DFT results

crystal, space group, case, theory, remark, mean atomic volume [Å³ per atom], expt.
SiO2, "P3_221, #154", under an applied pressure of 9 GPa, DFT-PBEsol, -, 10.8, SiO2 (P3221) at ambient pressure: volume = 12.55 Å³/atom (diffraction)
BaSrZr2O6, "P4/mmm, #123", under an applied pressure of 6 GPa, DFT-PBEsol, -, 13.9, -
Cu2MnSn, Ama2, -, DFT-PBEsol, not the ground state, 14.0, Cu2MnSn (Fm-3m): volume = 14.72 Å³/atom (diffraction)
LuGaSn, Imma, -, PBE+D3(BJ), -, 22.6, -
Cs2AgGaCl6, "P-3m1, #164", -, SevenNet-l3i5+D3(BJ) (machine-learned potential), -, 29.0, -
HfZr3Se8, Pm, -, DFT-PBE, -, 23.9, -
BiSbTe3, "Pmc2_1, #26", -, DFT-PBE, -, 36.9, -
Sr2CuO4, I4/mmm, -, PET-OMat-S (machine-learned potential), -, 13.4, -
Ni3Au3Sn2, "Amm2, #38", -, DFT-PBEsol, -, 15.9, -
SnWO5, Pm, +1% biaxial strain in the (001) plane, PET-OMat-S (machine-learned potential), -, 14.5, -
BiGaO3, "P6_3/mmc, #194", under an applied pressure of 3 GPa, DFT-PBEsol, -, 13.2, -
cubic PbZrO3, "Pm-3m, #221", -, DFT-r2SCAN, -, 14.4, "PbZrO3 (Pbam): volume = 14.27 Å³/atom (100 K, diffraction)"